DFT results

Compound, Symmetry, System, Functional, Remark, Formation energy [eV/atom], experimental value
SnGeBiSb3Te8, Cm, -, PBE+D3(BJ), -, -0.16, -
α-cesium hydrogen fluoride, -, -, PET-MAD-S 1.6+D3(BJ) (machine-learned potential), -, -2.45, "formation enthalpy = -923.9 kJ/mol (298.15 K, evaluated thermochemical table)"
MgSiSb2, Pna2_1, -, PBE+D3(BJ), -, 0.04, -
Ta3Nb3As5P, Cm, -, LAK, doubtful: it includes the strain energy of another functional's geometry, -0.67, -
Mg3SbAsP4, P-43m, -, DFT (PBEsol), -, -0.12, -
SrH4O3, Pmc2_1, "atomically thin sheet, 1 layer thick", MACE-MPA-0+D3(BJ) (machine-learned potential), -, -1.70, -
CsSbO2, C2/c, -, DFT (PBEsol), -, -1.59, -
3R-MoSSe, R3m, "atomically thin sheet, 1 layer thick", MACE-MPA-0+D3(BJ) (machine-learned potential), -, -0.74, -
Ta3Si2Ge4, C2, -, DFT (PBEsol), -, -0.38, -
ordered Zr0.5Ti0.5O2, C2/m, -, DFT (PBEsol), -, -3.31, "ZrTiO4 (Pbcn): formation enthalpy = -2024.1 kJ/mol, or -3.4964 eV/atom (298 K)"
Ca3Ag3Sb2As, P-62m, -, DFT (PBEsol), -, -0.73, -
Cu5Al, P2/m, -, DFT-LDA, doubtful: it includes the strain energy of another functional's geometry, -0.06, -